Task: estimate the HSE06 result for Na2LuInO4 in R-3m.
Answer: computed lowest direct bandgap 3.78 eV

Q: What does HSE06 give for rhombohedral AgBiO6Ti2 in R3?
A: The computed lowest direct bandgap is 3.80 eV and the computed electronic band gap Eg with SOC included is 3.38 eV.

Task: estimate the HSE06 result for orthorhombic CuLi3S2 in Ibam.
Answer: computed lowest direct bandgap 3.11 eV, D_calc 2.56 g/cm³ and decomposition energy (negative if stable) -5 meV/atom

Task: estimate the HSE06 result for rhombohedral InPPb3Se3 in R3m.
Answer: computed lowest direct bandgap 0.84 eV

Q: What does HSE06 give for monoclinic GaP3SnZn in Cc?
A: The computed lowest direct bandgap is 1.86 eV, the D_calc is 4.37 g/cm³ and the decomposition energy (negative if stable) is 12 meV/atom.

Task: estimate the r2SCAN+rVV10 result for monoclinic AgBiLi2Se3 in Cc.
Answer: computed lowest direct bandgap 2.09 eV

Q: What does r2SCAN+rVV10 give for NaMgBO3 in C2/m?
A: The computed lowest direct bandgap is 4.08 eV.

Task: estimate the HSE06 result for monoclinic magnesium tungsten oxide in C2/m.
Answer: computed lowest direct bandgap 5.90 eV
Measurements on MgWO4 (wolframite, monoclinic, P2/c) find a band gap of 4.06 eV.

Q: What does HSE06 give for rhombohedral RbS2Y in R-3m?
A: The computed lowest direct bandgap is 3.99 eV.

Task: estimate the optB86b-vdW result for orthorhombic LiNSr in Pnma.
Answer: computed lowest direct bandgap 0.77 eV

Q: What does HSE06 give for orthorhombic chromium monosulfide in Pbcm?
A: The computed lowest direct bandgap is 0.34 eV and the D_calc is 4.13 g/cm³.
When CrS (monoclinic, C2/c) is measured, the density is 4.09 g/cm³ (theoretical density).

Q: What does HSE06 give for cubic InLiNbRh in F-43m?
A: The computed lowest direct bandgap is 1.44 eV.

Q: What does r2SCAN give for vacancy-ordered double perovskite cesium hexachlorozirconate?
A: The computed lowest direct bandgap is 4.12 eV.
Experimentally, Cs2ZrCl6 (Fm-3m) has an optical gap of 4.77 eV (nanostructure, UV-visible absorption onset).

Q: What does HSE06 give for monoclinic AlF6HSr in C2?
A: The computed lowest direct bandgap is 9.26 eV.

Task: estimate the HSE06 result for orthorhombic Bi2CsF7 in Cmm2.
Answer: computed lowest direct bandgap 5.52 eV

Task: estimate the HSE06 result for tetragonal BiLiS2 in P4/nmm.
Answer: computed lowest direct bandgap 1.16 eV

Q: What does r2SCAN give for RbKWO4 in C2/m?
A: The computed lowest direct bandgap is 5.37 eV.

Task: estimate the HSE06 result for rhombohedral Se2TlY in R-3m.
Answer: computed lowest direct bandgap 2.58 eV and computed electronic band gap Eg with SOC included 1.62 eV

Task: estimate the HSE06+D3 result for monoclinic KPS2 in C2/c.
Answer: computed lowest direct bandgap 2.07 eV and D_calc 2.05 g/cm³

Task: estimate the HSE06 result for orthorhombic ClFLu2Se2 in Cmcm.
Answer: computed lowest direct bandgap 3.52 eV

Q: What does HSE06 give for tetragonal Ga2N4SiZn in I-42m?
A: The computed lowest direct bandgap is 3.95 eV.

Task: estimate the r2SCAN result for CuPS in C2221.
Answer: computed lowest direct bandgap 1.01 eV

Q: What does HSE06 give for cubic BaS5Sn2 in Fd-3m?
A: The computed lowest direct bandgap is 2.91 eV.

Q: What does HSE06 give for hexagonal NaPRa in P6_3/mmc?
A: The computed lowest direct bandgap is 1.42 eV.

Task: estimate the HSE06 result for tetragonal CsLiS2Zn in I-4m2.
Answer: computed lowest direct bandgap 3.85 eV

Task: estimate the HSE06 result for rhombohedral rubidium hexafluoroantimonate in R-3.
Answer: computed lowest direct bandgap 7.77 eV and computed electronic band gap Eg with SOC included 7.76 eV

Task: estimate the HSE06+D3 result for AsSeCl in P21/c.
Answer: computed lowest direct bandgap 2.20 eV, D_calc 4.22 g/cm³ and decomposition energy (negative if stable) 28 meV/atom

Q: What does HSE06 give for Zn2NF in I-42d?
A: The computed lowest direct bandgap is 2.42 eV.

Task: estimate the PBEsol result for orthorhombic AcHf2O6Rb in Pmn2_1.
Answer: computed lowest direct bandgap 3.97 eV

Q: What does HSE06 give for tetragonal ordered Hg0.5Zn0.5S in I-42d?
A: The computed lowest direct bandgap is 1.66 eV.

Q: What does HSE06 give for monoclinic BrCl3O3Ta2 in Cm?
A: The computed lowest direct bandgap is 3.26 eV.

Task: estimate the HSE06+D3 result for rhombohedral thallous oxide in R-3m.
Answer: computed lowest direct bandgap 1.05 eV, D_calc 10.86 g/cm³ and decomposition energy (negative if stable) -47 meV/atom
Experiment gives it a density of 10.45 g/cm³.